{"compound": "Pd4In3Sn3", "space_group": "P2/c", "method": "r2SCAN", "volumetric mass density [g/cm³]": 9.095, "nearest-neighbor distance averaged over all atoms [Å]": 2.751, "a-axis length [Å]": 5.587, "lattice parameter b [Å]": 9.140, "lattice parameter c [Å]": 8.054, "β (conventional cell) [degrees]": 90.84}
{"compound": "bcc iron", "system": "(110) in-plane biaxial strain of +1%", "method": "LDA (VWN)", "calculated VBM–CBM gap [eV]": 0.0, "lab value": "unstrained Fe (Im-3m): band gap 0 eV (a metal, no gap)"}
{"compound": "CaAuAs", "space_group": "P-6m2", "method": "LDA", "Debye temperature (elastic) [K]": 237.4}
{"compound": "CaNi5Se6", "space_group": "C2/m", "method": "PET-OMat-S (machine-learned potential)", "minimum optical phonon frequency ω_min at the Γ point (imaginary modes negative) [cm-1]": 43.35}
{"compound": "Cu2InAlSe4", "space_group": "Fmm2", "method": "SCAN", "strong optical absorption onset E_onset at 10 μm⁻¹ [eV]": 1.779, "reflectance R at λ = 589 nm [%]": 25.82, "refractive index at 589 nm": 2.918, "imaginary part of the refractive index at 589 nm": 0.621, "refractive index at 193 nm": 2.395, "imaginary part of the refractive index at 193 nm": 1.906}
{"compound": "C16H4F6P2Te2", "space_group": "P-1", "method": "r²SCAN+D3(BJ)", "volume per atom [Å³/atom]": 13}
{"compound": "NdS3", "space_group": "Cmcm", "method": "BEEF-vdW", "magnetic moment [μ_B/atom]": 0.7}
{"compound": "MnAu3", "space_group": "Pm-3m", "method": "WC", "remark": "not the ground state", "magnetic moment [μ_B/atom]": 1.1}
{"compound": "SrMg2NiF8", "space_group": "P2/m", "method": "HSE06", "maximum local spin moment [Bohr magnetons]": 1.806}
{"compound": "Mn3FeAl4", "space_group": "P4/mmm", "system": "under uniaxial strain of -4.5% in the [001] direction, other dimensions fixed", "method": "PBEsol+DMFT", "largest paramagnetic-state d-shell local moment at long times [Bohr magnetons]": 1.952, "largest equal-time local magnetic moment of any d shell [Bohr magnetons]": 2.547}
{"compound": "Cs3TaO2S2", "space_group": "Imm2", "method": "PBEsol", "remark": "doubtful", "directional harmonic mean hole mass ⟨1/mh*⟩⁻¹ [m0]": 2.785}
{"compound": "HfSi3O8", "space_group": "C2/m", "method": "r2SCAN", "volume per atom [Å³/atom]": 9}
{"compound": "MoPdGe2Si2", "space_group": "R-3m", "method": "r²SCAN-L", "D(E) averaged from about 0.2 eV below to about 0.2 eV above EF [states/eV per atom]": 0.540}
{"compound": "CaCoAgSi2", "space_group": "I-4m2", "system": "same cell size and shape as CaCoCuSi2", "method": "PBEsol", "K0 [GPa]": 155}
{"compound": "AlBiSiS", "space_group": "P3m1", "method": "r²SCAN+D3(BJ)", "volumetric mass density [g/cm³]": 4.674, "nearest-neighbor distance averaged over all atoms [Å]": 2.451, "a-axis length [Å]": 3.879, "lattice parameter c [Å]": 8.071, "average Bi-site bond length (3 nearest neighbors) [Å]": 2.617}
{"compound": "tellurium", "space_group": "Pm-3m", "method": "HISS", "K0 [GPa]": 62, "lab value": "Te (hexagonal, P3121): bulk modulus 23.02 GPa"}
{"compound": "ordered BiGaTe1.5S1.5", "space_group": "Pm", "method": "rVV10", "volume per atom [Å³/atom]": 28}
{"compound": "InGaS3", "space_group": "P61", "system": "under 4.5 GPa", "method": "PET-OMAD-S (machine-learned potential)", "volume per atom [Å³/atom]": 21}
{"compound": "Mg2VO3", "space_group": "Immm", "method": "MACE-MPA-0 (machine-learned potential)", "G_VRH [GPa]": 75.73, "Young's modulus (Voigt–Reuss–Hill average) [GPa]": 189.7, "Voigt-Reuss-Hill Poisson ratio ν_VRH": 0.252, "polycrystalline longitudinal sound velocity [km s⁻¹]": 7.603, "isotropic aggregate VS [km s⁻¹]": 4.376, "Debye temperature (elastic) [K]": 664.4}
{"compound": "W3VS6Se2", "space_group": "P3m1", "method": "r²SCAN+D3(BJ)-ATM", "D(E) averaged from about 0.4 eV below to about 0.4 eV above EF [states/eV per atom]": 0.088, "spin polarisation of the electronic states near the Fermi level [%]": -49.37, "maximum local spin moment [Bohr magnetons]": 0.895}
{"compound": "CaPdGe", "space_group": "P21/c", "method": "r2SCAN", "Debye temperature (elastic) [K]": 263.6}
{"compound": "Al2STe2", "space_group": "Imm2", "method": "PBEsol", "effective mass of electrons [m0]": 0.38}
{"compound": "Ag3Cu3Ga2", "space_group": "Pmmm", "method": "HSE06", "D(E) averaged from about 0.2 eV below to about 0.2 eV above EF [states/eV per atom]": 0.257}
{"compound": "RbY2TlSe4", "space_group": "P-6m2", "system": "(11-20) in-plane biaxial strain of +1%", "method": "r2SCAN", "volume per atom [Å³/atom]": 30}